CuCl3 (C2/m), -3.6% uniaxial strain along [001], other dimensions held
functional: rVV10
magnetic moment: 0.00 μ_B/atom

YNiLiSi2 (I-4m2, #119)
functional: GGA-PBEsol
elastic tensor component C33: 158.2 GPa
elastic tensor component C44: 78.75 GPa
Poisson's ratio (Hill): 0.243
polycrystalline longitudinal elastic wave velocity vl: 6.536 km/s
shear sound speed (polycrystalline): 3.808 km/s
elastic Debye temperature θD: 508.1 K

CsBi2F7 (Cmmm)
functional: HSE
calculated direct band gap: 4.917 eV

Pb4GeSe3Te2 (R3m, #160), at the lattice parameters of Pb4SnSe3Te2
functional: r²SCAN
lowest zone-centre optic mode frequency (negative when imaginary): -84.92 1/cm

Zr4CN (Cmmm), +1% biaxial strain in the (010) plane
functional: PET-OMAD-S (machine-learned potential)
V/N: 16.3 Å³ per atom

SrCaTiPtO6 (I-4, #82)
functional: GGA-PBEsol
remark: doubtful
effective mass of electrons: 0.43 m_0

L12 Au3Cu, -4.5% [111] uniaxial strain, lateral dimensions fixed
functional: PET-OMAD-S (machine-learned potential)
remark: without LO-TO splitting
top zone-centre optical mode: 194 1/cm

W2V2Si3Ge (Pm), on the lattice of W2Ti2Si3Ge
functional: WC
calculated E_gap: 0.00 eV

BaRu2Sn2 (I4/mmm, #139)
functional: GGA-PBEsol
remark: without LO-TO splitting
top zone-centre optical mode: 240 1/cm

ordered In1.5Al0.5S3 (Cm, #8), 6 GPa
functional: PET-OMat-S+D3(BJ) (machine-learned potential)
lowest zone-centre optic mode frequency (negative when imaginary): 26.29 1/cm

BaSrCoPdN (Imma)
functional: SevenNet-0 (machine-learned potential)
V/N: 22.4 Å³ per atom

EuCu2Sn2 (C2/m, #12), at the lattice parameters of CaCu2Sn2
functional: MGGAC
remark: doubtful
D(E) averaged from about 0.2 eV below to about 0.2 eV above EF: 0.901 states/eV per atom

CuAl5 (P-3m1, #164)
functional: r²SCAN
D(E) averaged from about 0.2 eV below to about 0.2 eV above EF: 0.388 states/eV per atom

Ge3Sn6C (R3m), at 1.5 GPa
functional: r²SCAN
D(E) averaged from about 0.2 eV below to about 0.2 eV above EF: 0.133 states/eV per atom

PtAl4Ga (P4/mmm, #123)
functional: HSE
V/N: 17.7 Å³ per atom

Y3Sb2Te (P-3m1, #164)
functional: PET-OMat-S (machine-learned potential)
lowest zone-centre optic mode frequency (negative when imaginary): 75.28 1/cm

KCu4P3 (R-3m, #166)
functional: HSE03
V/N: 17.7 Å³ per atom

PdNiGa2 (P4/mmm, #123)
functional: PET-OMat-S (machine-learned potential)
elastic tensor component C44: 54.49 GPa
Poisson's ratio (Hill): 0.383
polycrystalline longitudinal elastic wave velocity vl: 4.448 km/s
shear sound speed (polycrystalline): 1.934 km/s
elastic Debye temperature θD: 271.5 K

ordered ZnS0.2Se0.8 (R3m, #160)
functional: HSE
calculated E_gap: 2.39 eV
experimental value: ZnS0.2Se0.8 (P63mc): band gap = 2.84 eV (nanostructure, UV-vis absorption edge)

Mg2Zr3TiO10 (Cm, #8)
functional: GGA-PBEsol
G_Hill: 60.89 GPa
modulus of elasticity (Hill average): 161.2 GPa
maximum phonon frequency at Γ (simulation cell): 729.6 1/cm
mixing energy relative to MgTi2O5 and MgZr2O5 in the Cmcm structure: 12.86 meV atom⁻¹
Poisson's ratio (Hill): 0.324
polycrystalline longitudinal elastic wave velocity vl: 7.394 km/s

Pb3Bi2Te6 (R-3m)
functional: SCAN+rVV10
V/N: 34.1 Å³ per atom

La2CoSn (R3m, #160)
functional: r²SCAN
lowest zone-centre optic mode frequency (negative when imaginary): 81.42 1/cm

BaSrAl2Ga2O8 (P-3)
functional: LDA
remark: doubtful
directionally averaged hole effective mass (harmonic mean): 2.018 m_0

Rb2LuGaBr6 (R-3, #148)
functional: PET-OMAD-S (machine-learned potential)
remark: doubtful: the cell is unstable against strain in DFT
elastic tensor component C44: 8.68 GPa
Poisson's ratio (Hill): 0.329
polycrystalline longitudinal elastic wave velocity vl: 2.505 km/s
shear sound speed (polycrystalline): 1.264 km/s
elastic Debye temperature θD: 130.0 K

KAs4O6Br (P6/mmm, #191), at the lattice parameters of KAs4O6Cl
functional: vdW-DF-C09
calculated E_gap: 2.74 eV

HfTiC (Pmn21)
functional: optB86b-vdW
D(E) averaged from about 0.2 eV below to about 0.2 eV above EF: 0.659 states/eV per atom

Ru5Pt (P-62m, #189)
functional: GGA-PBEsol
room-temperature resistivity: 15.9 μΩ cm

BeZn4S5 (I-4m2, #119), +2.4% (001) biaxial strain
functional: HSE
remark: without LO-TO splitting
top zone-centre optical mode: 545 1/cm

SrCaCdAsSb (Cmc21, #36), +2% [100] uniaxial strain, lateral dimensions fixed
functional: GGA-PBEsol
E_strain: 3.295 meV atom⁻¹
axial stress under uniaxial loading (tensile positive): 1.821 GPa

fct CoPt, +2% [001] uniaxial strain
functional: SevenNet-l3i5 (machine-learned potential)
lowest zone-centre optic mode frequency (negative when imaginary): 125.1 1/cm

ordered Rb2S0.5Se0.5 (P4/mmm, #123), -0.5% (001) biaxial strain
functional: WC
remark: without LO-TO splitting
top zone-centre optical mode: 159 1/cm

TiNiCuAl (P-6m2)
functional: SevenNet-l3i5 (machine-learned potential)
bulk modulus: 133 GPa